Simulation summary

At the HSEsol level, CdSb$_{2}$ (I4$_{1}$22, #98) shows a calculated min. direct gap of 0.620 eV. At the HSE06 level, NaScAs2O7 (C2) (+2% biaxial strain in the (001) plane, other dimensions held) shows a calculated min. direct gap of 5.637 eV, an elastic strain energy of 6.042 meV atom⁻¹ and an average in-plane normal stress (+ tensile, − compressive) of 3.926 GPa. According to r2SCAN, thallium lead iodide (Cmcm, #63) (+3.6% biaxial strain in the (001) plane) has a calculated min. direct gap of 2.427 eV. Experiment gives unstrained TlPbI3 (Cmcm) a band gap of 2.25 eV (single crystal). At the OFR2 level, Rb4CuAu3O8 (Cm) (at 2 GPa) shows a calculated min. direct gap of 0.819 eV. According to GW (G0W0@r2SCAN), GeBr$_{3}$ (R$\bar{3}$, #148) (on the lattice of GeI3) has a calculated min. direct gap of 5.757 eV. According to HSE06+D3, InGa7Te2Se6 (P3m1) (+2.4% biaxial strain in the (0001) plane) (remark: doubtful: the cell may not be fully relaxed) has a calculated min. direct gap of 0.789 eV, an elastic strain energy of 9.528 meV atom⁻¹ and an average in-plane normal stress (+ tensile, − compressive) of 2.293 GPa. According to HSE06+D3, C$_{4}$H$_{10}$N$_{2}$O$_{2}$ (Pnma, #62) (+1.6% biaxial strain in the (100) plane) has a calculated min. direct gap of 6.117 eV, a m$_{h}$* (harmonic average over directions) of 3.553 m_0, an elastic strain energy of 0.507 meV atom⁻¹ and an average in-plane normal stress (+ tensile, − compressive) of 0.779 GPa. According to HSE06, NaLiRaSnSe$_{4}$ (I$\bar{4}$, #82) (-2.4% biaxial strain in the (001) plane, other dimensions held) has a calculated min. direct gap of 3.025 eV, an optical transition energy (median) of 6.553 eV, an elastic strain energy of 9.555 meV atom⁻¹ and an average in-plane normal stress (+ tensile, − compressive) of -2.270 GPa. At the N12-SX level, C$_{4}$H$_{4}$N$_{8}$O$_{2}$ (P2$_{1}$/c, #14) shows a calculated min. direct gap of 3.481 eV. At the HSE06 level, potassium metathiosilicate (C2/m, #12) shows a calculated min. direct gap of 3.925 eV. According to r2SCAN+D3(BJ), C$_{4}$H$_{2}$N$_{2}$O$_{4}$ (P2$_{1}$/c, #14) (at 1.5 GPa) has a calculated min. direct gap of 2.472 eV. At the LC-ωPBE level, calcium tungstate (I4$_{1}$/a, #88) shows a calculated min. direct gap of 11.22 eV.